{"formula": "Ga2Au2Sr", "sg": "P4/nmm, #129", "case": "(1 0 0) face", "xc": "r2SCAN", "work function [eV]": 3.8}
{"formula": "L10 PtCo", "observed": "PtCo (phase not stated): linear thermal expansion coefficient 9.3 10⁻⁶/K (273 to 373 K)", "xc": "PBEsol, quasi-harmonic to first order", "average linear thermal expansion coefficient at room temperature (PBEsol) [10⁻⁶/K]": 10.03, "average linear thermal expansion coefficient from 300 to 1000 K calculated with PBEsol [10⁻⁶/K]": 10.6, "PBEsol Grüneisen parameter γ at room temperature": 2.35, "PBEsol temperature derivative of pressure at constant volume at room temperature [MPa/K]": 7.34}
{"formula": "InS", "sg": "P6_3/mmc, #194", "xc": "rev-vdW-DF2", "magnetic moment [Bohr magnetons per atom]": 0.0}
{"formula": "Ga8CuSc2", "sg": "P4/mmm, #123", "xc": "r2SCAN", "calculated energy band gap [eV]": 0.0}
{"formula": "Sn3RbAs3", "sg": "Pnma, #62", "case": "temperature: 900, bands: hse06, carriers: holes, doping: 19", "xc": "AMSET without the carriers' screening of phonons (r2SCAN's bands fitted to HSE06's, with spin-orbit coupling)", "μ_h (AMSET, 900 K) [cm²/(V s)]": 11, "μ_h (AMSET, 900 K, second-best axis) [cm²/(V s)]": 14, "ratio of POP to total scattering rate for holes in the pristine crystal at T = 900 K [%]": 82, "intrinsic hole–polar-phonon scattering rate at 900 K [per ps]": 145.1, "hole drift mobility μ computed using AMSET at a carrier density of 10¹⁹ cm⁻³ and 900 K [cm²/(V s)]": 10, "AMSET electrical conductivity at 900 K for a hole concentration of 10¹⁹ cm⁻³ [S/cm]": 16}
{"formula": "EuGe2-type BaSi2", "observed": "volume 25.20 Å³/atom (diffraction)", "xc": "r2SCAN", "average volume per atom [Å³ per atom]": 26}
{"formula": "SrGeO3", "sg": "P-1", "xc": "a photodiode's simulation (drift-diffusion, with HSE06's gap and AMSET on r2SCAN's bands)", "photodiode cut-off frequency [GHz]": 2.52, "product of 3 dB bandwidth and QE [GHz]": 2.52, "photocurrent density at saturation [A/cm²]": 152.7, "QE (λ = 193 nm) [%]": 100}
{"formula": "In3Mg5", "sg": "Cmmm, #65", "xc": "optB86b-vdW", "magnetic moment [Bohr magnetons per atom]": 0.0}
{"formula": "PtRhMn6", "sg": "P4/mmm, #123", "xc": "r2SCAN", "mean absorption cross section per unit volume of a small sphere in water at wavelengths from 400 to 700 nm [μm² per μm³]": 12.5}
{"formula": "SrAs2P", "sg": "C2/m, #12", "xc": "r2SCAN+rVV10", "magnetic moment [Bohr magnetons per atom]": 0.0}
{"formula": "bilayer Ruddlesden-Popper Mo2Sr3O7", "case": "(1 0 1) face", "xc": "r2SCAN", "work function [eV]": 1.6}
{"formula": "Mo5SrO8", "sg": "P2_1/c, #14", "xc": "HSE06", "remark": "without LO-TO splitting", "highest Γ-point phonon frequency [1/cm]": 768}